Computed values

r²SCAN run on NiSn2 (Fm-3m) finished: ΔE_f = -0.13 eV/atom
r²SCAN run on Ca-La-Co compound CaLa2Co (Pnma, orthorhombic) finished: ρ = 5.05 g/cc, energy above the lowest-energy combination of other phases = 90 meV/atom, atomisation energy per atom = 3.62 eV/atom, electronic density of states at the Fermi level N(E_F) = 0.87 per eV per atom
r2SCAN+rVV10 run on (120)-oriented ordered MgIn0.2Al1.8Te4 surface (I-4, tetragonal) finished: surface energy σ = 0.56 J/m^2
r²SCAN run on Zn2Mn2GaRhO8 (P43212) finished: V/N = 10.7 Å³ per atom
HSE06 run on Ba2GaTaO6 (Fm-3m) finished: computed bandgap energy = 5.52 eV
r2SCAN+rVV10 run on NiAs-type BeTe (P63/mmc) finished: compression modulus = 71 GPa [experimental value: BeTe (zinc blende (B3), F-43m): bulk modulus 66.8 GPa (powder, 300 K)]
HSE06 run on Ac2BeO4 (actinium beryllium oxide) (P21/c, monoclinic) finished: computed smallest valence-to-conduction band separation at the same k-point = 5.48 eV, computed band gap including spin-orbit coupling = 5.39 eV
r2SCAN+rVV10 run on MgAl2ON2HF (P-3m1) finished: V/N = 10.3 Å³ per atom
r²SCAN run on gadolinium zirconate (Pmm2, orthorhombic) finished: ΔE_f = -3.75 eV/atom
HSE06 run on Hf3Pt2CuInSn2 (P3m1) finished: computed smallest valence-to-conduction band separation at the same k-point = 1.40 eV, computed band gap including spin-orbit coupling = 0.65 eV
r2SCAN+rVV10 run on CuAl3PN5 (P-421m, tetragonal) finished: compression modulus = 220 GPa
r²SCAN run on Cs5Cd4As2Te2I3 (P4/mmm, tetragonal) finished: ρ = 5.05 g/cc, energy above the lowest-energy combination of other phases = -5 meV/atom, atomisation energy per atom = 2.44 eV/atom
r²SCAN run on LaMoSbO6 (P21/c, monoclinic) finished: computed smallest valence-to-conduction band separation at the same k-point = 2.99 eV
LDA run on Nb-Co compound NbCo2 (Fd-3m, cubic) finished: net spin moment = 0.00 Bohr magnetons per atom
r²SCAN run on Mn4GeSi (P4mm) finished: energy above the lowest-energy combination of other phases = 39 meV/atom, electronic density of states at the Fermi level N(E_F) = 0.40 per eV per atom
r²SCAN run on Gd-Pt compound Gd2Pt (Pnma, orthorhombic) finished: ρ = 10.97 g/cc, energy above the lowest-energy combination of other phases = 10 meV/atom, atomisation energy per atom = 5.49 eV/atom, electronic density of states at the Fermi level N(E_F) = 0.85 per eV per atom